First-principles data

At the r2SCAN level, Ba4LuYGa2O10 (P-1) shows a magnetic moment of 0.0 μB per atom. At the r2SCAN+U level, Cu2AlRhO4 (P-3m1) shows an E_f of -1.6 eV/atom. At the r2SCANh level, bismuth tantalum oxide (BiTa7O19) (P-6c2) shows an average volume per atom of 12 Å³ per atom. In experiments on it, the volume is 12.43 Å³/atom (diffraction). According to HSE06, potassium thulium oxide (KTmO2) (R-3m) has an E_f of -2.9 eV/atom. According to r2SCAN, skutterudite IrP3 (Im-3) (carriers: holes, per-atom: 0.1) has a superconducting Tc at 0.1 holes/atom (r2SCAN) of 0.0 K, an anisotropic Tc at a doping of 0.1 holes per atom (r2SCAN) of 0.1 K, an electron-phonon coupling strength calculated with r2SCAN at a hole concentration of 0.1 per atom of 0.29 and a r2SCAN ωln for hole doping of 0.1 per atom of 27.4 meV. According to r2SCAN, the (213) surface plane of lithium gold aluminum arsenide (Li2AuAlAs2) (I-42d) has a γ_surf of 0.6 J/m². At the r2SCAN level, ScV(BO3)2 (R-3) shows an average volume per atom of 9 Å³ per atom. According to HSE06, tetragonal CsN3 has a calculated band gap of 5.5 eV.